Computed values

With DFT-r2SCAN, we obtain for tetragonal PtS (shear strain of +1.8% between the [110] and [001] directions) an elastic strain energy of 0.547 meV per atom and a τ of 0.522 GPa.
With PBEsol+D3(BJ), we obtain for a sheet of Bi2Se2Te (-0.75% biaxial strain in its plane) a valence band maximum below the vacuum level of 5.8 eV.
In the lab, GdN (Fm-3m) shows an ordered moment of 7 μB (film, 79.4 nm, for Gd, SQUID saturation magnetisation). With r2SCAN+D3(BJ), we obtain for GdN in Fm-3m (+1% biaxial strain in the (110) plane) a max. atomic spin moment m_s of 6.791 Bohr magnetons.
With DFT-PBE, we obtain for Hf2Cd in I4/mmm a volume per atom of 22 Å^3/atom.